First-principles data

Calculations on Heusler NbCo2Al (Fm-3m) (spins parallel) with GGA-PBEsol yield a near-Fermi-level density of states (DOS, window half-width ≈ 0.4 eV) of 0.534 states/eV per atom, a spin polarisation of the electronic states near the Fermi level of 12.01 % and a maximum local spin moment of 0.989 μ_B. Experimentally, NbCo2Al (Fm-3m) has an ordered moment of 0.67 μB (for Co).

Calculations on Y2Ga4AlInN8 (Amm2) with DFT-LDA (remark: doubtful: it includes the strain energy of another functional's geometry) yield a heat of formation of -0.90 eV atom⁻¹.

Calculations on PdCu8 (I4/mmm) (+2.4% uniaxial strain along [001], other dimensions held) with MEAM (force field) yield an E_strain of 3.789 meV/atom and a σ_uniaxial (tensile > 0) of 4.164 GPa.

With revTPSS, we obtain for Sr3Ta2TiO9 (P-3m1) a heat of formation of -3.02 eV atom⁻¹.